{"compound": "B5N2P3", "space_group": "Imm2", "method": "PBEsol", "formation energy [eV per atom]": -0.4}
{"compound": "AgAl5Se8", "space_group": "F-43m", "method": "PBE+D3", "remark": "doubtful: it includes the strain energy of another functional's geometry", "formation energy [eV per atom]": -0.8}
{"compound": "Cd7Ge", "space_group": "P4/mmm", "method": "PET-OMat-S (machine-learned potential)", "formation energy [eV per atom]": 0.1}
{"compound": "ordered Cd0.2Zn0.8S", "space_group": "R3m", "method": "PBEsol", "formation energy [eV per atom]": -0.8}
{"compound": "Sn4PbS5", "space_group": "I4/mmm", "method": "PET-OMat-S (machine-learned potential)", "formation energy [eV per atom]": -0.4}
{"compound": "ReSTe", "space_group": "P-6m2", "method": "PBE+D3(BJ)", "formation energy [eV per atom]": -0.1}
{"compound": "Sn6S5Se", "space_group": "P2/m", "method": "PBEsol", "formation energy [eV per atom]": -0.5}
{"compound": "NaCl-type HfC", "method": "SevenNet-l3i5 (machine-learned potential)", "formation energy [eV per atom]": -1.0, "experiment": "formation enthalpy = -208 kJ/mol (fcc metal sublattice, 298 K)"}
{"compound": "LiCl", "space_group": "F-43m", "method": "PBE", "formation energy [eV per atom]": -1.9, "experiment": "LiCl (Fm-3m): formation enthalpy = -408.3 kJ/mol (at 298 K)"}
{"compound": "WVSi4", "space_group": "Amm2", "method": "PBE", "formation energy [eV per atom]": -0.1}
{"compound": "V2Sn2S7Se", "space_group": "P3m1", "method": "PBE+D3(BJ)", "formation energy [eV per atom]": -0.6}
{"compound": "Fe4K2O7", "space_group": "P-31m", "method": "PBE+U", "formation energy [eV per atom]": -1.8}